With PBEsol+D3(BJ), we obtain for a substitutional zinc impurity at the aluminum site ($\mathrm{Zn_{Al}}$) (6-fold site) in Ga$_{2}$Al$_{2}$SiO$_{8}$ (Cm, #8) (1/4 substitution) a calculated widest band gap in the vicinity of the Fermi level of 2.889 eV and a calculated occupied-unoccupied gap of 0.000 eV.
Calculations on MgCdIn$_{4}$O$_{8}$ (F-43m, #216) with GGA-PBEsol yield a calculated widest band gap in the vicinity of the Fermi level of 1.384 eV and a calculated occupied-unoccupied gap of 1.384 eV.
Calculations on a neutral niobium vacancy ($\mathrm{V_{Nb}}$) in Li$_{2}$TaNbO$_{6}$ (R3, #146) (supercell of 40 atoms) with revPBE yield a calculated widest band gap in the vicinity of the Fermi level of 2.029 eV and a calculated occupied-unoccupied gap of 0.000 eV.
With HSE06@PBE, we obtain for a neutral S vacancy (next to 3 In and 1 Zn) in rhombohedral ZnIn2S4 (R3m) (28-atom cell) a calculated widest band gap in the vicinity of the Fermi level of 1.345 eV and a calculated occupied-unoccupied gap of 1.345 eV. Experimentally, undoped ZnIn2S4 (R3m) has a band gap of 2.86 eV (single crystal, optical absorption at room temperature).
With PBE0, we obtain for I substituting for Se (site 1 of 4) in W3MoSe8 (P-6m2) (1 in 24) a calculated widest band gap in the vicinity of the Fermi level of 0.621 eV and a calculated occupied-unoccupied gap of 0.000 eV.
Calculations on Sc$_{3}$InO$_{6}$ (R3, #146) with WC yield a calculated widest band gap in the vicinity of the Fermi level of 3.726 eV and a calculated occupied-unoccupied gap of 3.726 eV.
Calculations on a neutral Si-on-Ge antisite (site 2 of 2) in Sn2Ge3SiN8 (C2) (28-atom cell) with HSE06@PBE yield a calculated widest band gap in the vicinity of the Fermi level of 2.378 eV and a calculated occupied-unoccupied gap of 2.378 eV.
With LDA, we obtain for a substitutional silicon impurity at the tin site ($\mathrm{Si_{Sn}}$) in SrAlSnH (P3m1, #156) (1/9 substitution) a calculated widest band gap in the vicinity of the Fermi level of 0.608 eV and a calculated occupied-unoccupied gap of 0.608 eV.
Calculations on N substituting for O (next to 3 In and 1 Zn) in CdZnIn4O8 (I-4m2) (1 in 16) with PBE0 yield a calculated widest band gap in the vicinity of the Fermi level of 1.192 eV, a calculated occupied-unoccupied gap of 0.000 eV, a total spin magnetic moment of the cell of 1 μ_B and a largest on-site spin moment of 0.527 μ_B.
With GGA-PBEsol, we obtain for a substitutional aluminum impurity at the magnesium site ($\mathrm{Al_{Mg}}$) in zinc-blende magnesium selenide (F-43m, #216) (x_Al = 6.25%) a calculated widest band gap in the vicinity of the Fermi level of 2.361 eV and a calculated occupied-unoccupied gap of 0.000 eV. Experiment gives undoped MgSe (zinc blende, F-43m) a band gap of 4.05 eV (300 K).
Calculations on a substitutional carbon impurity at the nitrogen site ($\mathrm{C_{N}}$) (next to 3 Si) in ordered Sn$_{1.5}$Si$_{1.5}$N$_{4}$ (P-6, #174) (1/16 substitution) with PBEsol0 yield a calculated widest band gap in the vicinity of the Fermi level of 2.922 eV, a calculated occupied-unoccupied gap of 2.922 eV, a total spin magnetic moment of the cell of 1 μ_B and a largest on-site spin moment of 0.395 μ_B.
Calculations on AlBN$_{2}$ (P3m1, #156) (at a (0001) biaxial strain of -2%, indices referred to the ordered structure's axes) with HSE06@PBE yield a calculated widest band gap in the vicinity of the Fermi level of 4.925 eV and a calculated occupied-unoccupied gap of 4.925 eV.